DFT results

When monoclinic ordered AlP<sub>0.25</sub>As<sub>0.5</sub>Sb<sub>0.25</sub> in Pm (ε<sub>biax</sub> = -0.75% in the (010) plane) is calculated with GGA-PBEsol, the longest distance from P to its first shell of neighbours is 2.404 Å and the strain normal to the (010) plane is 0.533 %.

We ran GGA-PBE on β-Ga<sub>2</sub>O<sub>3</sub> in C2/m (ε<sub>biax</sub> = +3% in the (001) plane) and found that its energy relative to the unstrained cell is 18.54 meV/atom and its mean in-plane stress, positive in tension is 9.050 GPa.

We ran HSEsol on AlBN2 in P-6m2 and found that its computed smallest direct gap is 3.642 eV.

When orthorhombic La<sub>3</sub>CrPbO<sub>8</sub> in Cmcm is calculated with r²SCAN, the largest spin moment on one atom is 0.970 μB.

We ran r²SCAN on trigonal ordered Mg<sub>0.125</sub>Hg<sub>0.875</sub>S<sub>0.75</sub>Se<sub>0.25</sub> in P3m1 and found that its density is 6.958 g/cm³, its mean distance to the nearest neighbour is 2.560 Å, its lattice constant a is 4.219 Å, its lattice constant c is 27.54 Å and its mean distance from the Hg site to its 4 nearest neighbours is 2.598 Å.

When a 2D slab of BiInSe<sub>3</sub> (uniaxial ΔL/L<sub>0</sub> = +3.6% along the in-plane direction orthogonal to a shortest lattice vector) is calculated with GGA-PBE, the ionization energy is 5.9 eV.

We ran GGA-PBEsol on orthorhombic AuPb<sub>4</sub> in Ccce (remark: without LO-TO splitting) and found that its highest zone-center phonon is 110 cm⁻¹.

We ran SevenNet-0 (machine-learned potential) on hexagonal Mn<sub>3</sub>Ir in P6<sub>3</sub>/mmc and found that its volume is 12 Å³ per atom.

We ran r2SCAN+rVV10 on tetragonal Be<sub>12</sub>Mn in I4/mmm and found that its density of states within about 0.4 eV of the Fermi level is 0.164 states/eV per atom, its spin polarisation near the Fermi level is -14.49 % and its largest spin moment on one atom is 2.639 μB.

We ran optB88-vdW on orthorhombic ordered WSe<sub>1.5</sub>Te<sub>0.5</sub> in Pmc2<sub>1</sub> (remark: doubtful: it includes the strain energy of another functional's geometry) and found that its formation energy is -0.4 eV per atom.

We ran GGA-PBEsol on rhombohedral InGaZnO<sub>4</sub> in R3m (ε<sub>biax</sub> = -1% in the (0001) plane) (remark: doubtful) and found that its hole mass (harmonic mean over directions) is 1.014 m_e.

Measurements on unstrained ZnSe (F-43m) find a volume of 22.55 Å³/atom (diffraction). When ZnSe (ε<sub>biax</sub> = +1% in the (111) plane) is calculated with PET-OMat-S (machine-learned potential), the volume is 24 Å³ per atom.